[HSE06] ordered Cs2AuP0.5As0.5 (Amm2): elastic Debye temperature = 94.24 K
[HSE06] hexagonal close-packed Li: elastic Debye temperature = 385.9 K; vs experiment: Debye temperature 355 K (hcp, calorimetric, low-temperature limit)
[HSE06] ScBi2Sb (Cmc21): elastic Debye temperature = 191.6 K
[PET-OMat-S (machine-learned potential)] Ni3Fe (P63/mmc): elastic Debye temperature = 478.3 K; vs experiment: Ni3Fe (phase not stated): Debye temperature 400 K (calorimetric, approximate value, specific heat)
[PBEsol] TaWIrCo5 (Amm2): elastic Debye temperature = 466.4 K
[r2SCAN] Ti2SbBi (R-3m): elastic Debye temperature = 269.0 K
[PET-MAD-S 1.6+D3(BJ) (machine-learned potential)] Fr2KI3 (P-3m1), P3m1 order with 33% unlike pairs: elastic Debye temperature = 97.96 K
[SOGGA11] ordered In0.25Ga0.5Al0.25P (P-42m): elastic Debye temperature = 361.7 K
[PBEsol] TiIrGe (P-6m2): elastic Debye temperature = 364.6 K; vs experiment: TiIrGe (Pnma): Debye temperature 399 K (polycrystal, calorimetric, T^3 term of low-temperature specific heat)
[r2SCAN] Y4STe5 (C2/m): elastic Debye temperature = 204.2 K
[r2SCAN] Cs2S5 (C2/m): elastic Debye temperature = 183.0 K
[r2SCAN] MgAt2 (I-42d): elastic Debye temperature = 82.76 K
[MACE-MPA-0 (machine-learned potential)] SnSi5 (Fmm2): elastic Debye temperature = 324.8 K
[PBEsol] LiGa3As2Se2 (P-4m2): elastic Debye temperature = 271.9 K
[PBEsol] Ba2Zn2Sn (C2/c): elastic Debye temperature = 164.9 K
[r2SCAN] Ca2PtCuAl4 (Amm2): elastic Debye temperature = 378.4 K
[PBEsol] BaAg2ZnSn (Imm2): elastic Debye temperature = 185.2 K
[r2SCAN] Ag2S (Cmcm): elastic Debye temperature = 145.2 K; vs experiment: Ag2S (α, monoclinic, P21/c): Debye temperature 70 K
[PBEsol] NiIr2Cu3 (Pmmm): elastic Debye temperature = 351.2 K
[PET-OMat-S (machine-learned potential)] half-Heusler VCoGe: elastic Debye temperature = 443.6 K
[PBEsol] MnZnF4 (P-1) (remark: not the ground state): elastic Debye temperature = 361.7 K
[r2SCAN] CsLuTe2 (P63/mmc): elastic Debye temperature = 169.6 K
[WC] ordered ZnS0.25Se0.5Te0.25 (Pmm2): elastic Debye temperature = 256.3 K
[PBEsol] ordered In0.8Al0.2P0.6Sb0.4 (I-4m2): elastic Debye temperature = 263.1 K
[vdW-DF-cx] TlNa2Bi (Pmmn): elastic Debye temperature = 165.8 K
[r2SCAN] Ti5Pt (C2/m): elastic Debye temperature = 368.1 K
[LDA] In2BiSe (R-3m), fixed In2BiTe cell: elastic Debye temperature = 154.2 K
[r2SCAN] Li2Lu2Pd2SnSi (R3m): elastic Debye temperature = 303.0 K
[PBEsol] NbIrSi (Pnma), on the lattice of ZrIrSi: elastic Debye temperature = 397.7 K
[PBEsol+D3(BJ)] ordered Ga0.25Al0.75P0.75As0.25 (P3m1): elastic Debye temperature = 444.3 K
[PBEsol] Ta3Co4Ge2Si2 (Immm), on the lattice of Zr3Co4Ge2Si2: elastic Debye temperature = 406.2 K
[PBEsol] Co (Fm-3m): elastic Debye temperature = 532.6 K; vs experiment: Debye temperature 410 K (cubic)